Simulation summary

## Sr9W4O21 (space group R-3c)
DFT-r2SCAN results
bulk modulus: 84 GPa

## Pb3Sn2 (space group Cmcm, orthorhombic)
DFT-PBEsol results
bulk modulus: 43 GPa

## Ni5GeO4(BO3)2 (space group Pnma, orthorhombic)
r2SCAN+U results
bulk modulus: 190 GPa

## Zr4B6S (space group P-6m2)
DFT-r2SCAN results
bulk modulus: 219 GPa

## BeSiS3 (space group Pmna, orthorhombic)
DFT-r2SCAN results
bulk modulus: 46 GPa

## Ca2AuBi (space group P21/m, monoclinic)
DFT-r2SCAN results
bulk modulus: 44 GPa

## RbTlAl2O4 (space group R3, rhombohedral)
DFT-r2SCAN results
bulk modulus: 79 GPa

## Ti4TaB4N3 (space group P-3m1, trigonal)
DFT-PBEsol results
bulk modulus: 293 GPa

## CaVO3 (space group Pnma, orthorhombic)
r2SCAN+U results
bulk modulus: 92 GPa

## cubic GeTe
DFT-r2SCAN results
bulk modulus: 52 GPa
measured: GeTe (R3m): bulk modulus 36.7 GPa (resonant ultrasound spectroscopy at room temperature)

## LuCo2Si2 (space group I4/mmm, tetragonal)
DFT-r2SCAN results
bulk modulus: 167 GPa

## ZnHfN2 (space group P3m1)
DFT-r2SCAN results
bulk modulus: 200 GPa

## LiNiCr(PO4)2 (space group Pmma)
r2SCAN+U results
bulk modulus: 127 GPa

## SrGe5(P2Se6)3 (space group Pc)
r2SCAN+rVV10 results
bulk modulus: 22 GPa

## HgCdI4 (space group I-4)
DFT-r2SCAN results
bulk modulus: 8 GPa

## CaNbO3 (space group Pnma)
DFT-r2SCAN results
bulk modulus: 179 GPa